First-principles data

| formula | space group | system | functional | remark | calculated band-gap energy [eV] | experiment |
|---|---|---|---|---|---|---|
| wurtzite BeS | P63mc | - | HSE12s | - | 4.60 | BeS (F-43m): band gap = 5.5 eV |
| ZrSn2S6 | R-3 | - | r2SCAN+D3(BJ) | - | 0.84 | - |
| In3ScAl2Sb6 | Pmm2 | - | HISS | - | 1.34 | - |
| ScInN<sub>2</sub> | C2/m, monoclinic | - | HSE06 hybrid DFT | - | 2.56 | - |
| ThSi2-type yttrium disilicide | - | +3% uniaxial strain along [100] | HISS | - | 0.00 | unstrained YSi2 (phase not stated): band gap = 0 eV (metallic, no gap) |
| InGa3BBi5 | R3m | - | HSE03 | - | 0.00 | - |
| antifluorite dimagnesium silicide | - | at 6 GPa | revTPSS | - | 0.00 | Mg2Si (cubic, Fm-3m) at ambient pressure: band gap = 0.77 eV |
| Ba<sub>2</sub>SrSeO<sub>6</sub> | Fm-3m, cubic | - | evGW0@PBEsol | - | 5.12 | - |
| double perovskite LiLa<sub>2</sub>NbO<sub>6</sub> | - | +1% biaxial strain in the (001) plane, other dimensions held | HISS | - | 5.82 | - |
| SrCuAgGeS3Se | P1 | - | HSE06 hybrid DFT | doubtful: this method may have relaxed the cell to another structure than the given one | 1.77 | - |
| TaZnGe<sub>2</sub> | P4/nmm, tetragonal | - | DFT (PBEsol) | - | 0.00 | - |
| In<sub>3</sub>AlP<sub>2</sub>As<sub>2</sub> | C2, monoclinic | - | HSE06 hybrid DFT | - | 1.46 | - |
| stannite Cu2HgSiTe4 | I-42m | +1% biaxial strain in the (110) plane | HISS+SOC | - | 0.86 | - |
| FeZn<sub>5</sub> | R32, rhombohedral | - | HSE06 hybrid DFT | not the ground state | 0.00 | - |
| SnTiF6 | Fm-3m | on the lattice of SnHfF6 | r2SCAN meta-GGA | - | 3.53 | - |
| lithia (Li<sub>2</sub>O) | Pnma, orthorhombic | - | DD-RSH-CAM | - | 9.71 | Li2O (Fm-3m): band gap = 8.0 eV |
| Zn<sub>4</sub>SSe<sub>3</sub> | P-43m, cubic | at 2 GPa | r2SCAN meta-GGA | - | 2.13 | - |
| potassium hexafluorostannate(IV) (K<sub>2</sub>SnF<sub>6</sub>) | P-31m, trigonal | - | DD-r2SCANH | - | 12.26 | - |
| TiSi<sub>3</sub>O<sub>8</sub> | C2/m, monoclinic | - | HSE06 hybrid DFT | - | 3.56 | - |
| CuNiGe3O8 | Cm | -0.75% biaxial strain in the (100) plane | r2SCAN meta-GGA | - | 1.16 | - |
| K<sub>3</sub>Ag<sub>3</sub>Sb<sub>2</sub> | R-3m, rhombohedral | - | DSH | - | 2.02 | - |
| CsSrInI6 | P312 | - | DFT (PBEsol) | - | 1.91 | - |
| Ag2B2TeSe3 | C2 | - | DD-r2SCANH | - | 2.35 | - |
| Sb<sub>4</sub>AsPS<sub>4</sub> | Cm, monoclinic | - | MS0 | - | 0.38 | - |
| Na3VO4 | I-42m | - | LDA+U | - | 4.04 | - |
| BaAlAu<sub>2</sub>Ga | I-4m2, tetragonal | - | HSE06 hybrid DFT | - | 0.00 | - |
| Mg<sub>2</sub>Cd<sub>2</sub>S<sub>3</sub>Te | R3m, rhombohedral | - | HISS | - | 1.75 | - |
| Al2SeS | P2/m | - | GW (G₀W₀@r2SCAN) | - | 2.80 | - |
| SnGe | Pmna | +2% uniaxial strain along [010] | HSE06 hybrid DFT | - | 0.00 | - |
| magnesium boronitride (Mg<sub>3</sub>BN<sub>3</sub>) | P4/mmm, tetragonal | +1.5% biaxial strain in the (001) plane | r2SCAN0 | - | 2.13 | - |
| copper germanium sulphide (Cu<sub>2</sub>GeS<sub>3</sub>) | Imm2, orthorhombic | -1.5% uniaxial strain along [010] | HSE06 hybrid DFT | doubtful | 0.75 | unstrained Cu2GeS3 (Cc): band gap = 1.59 eV (exciton photoluminescence) |
| InAl2P3 | Immm | - | HSE06 hybrid DFT | - | 0.00 | - |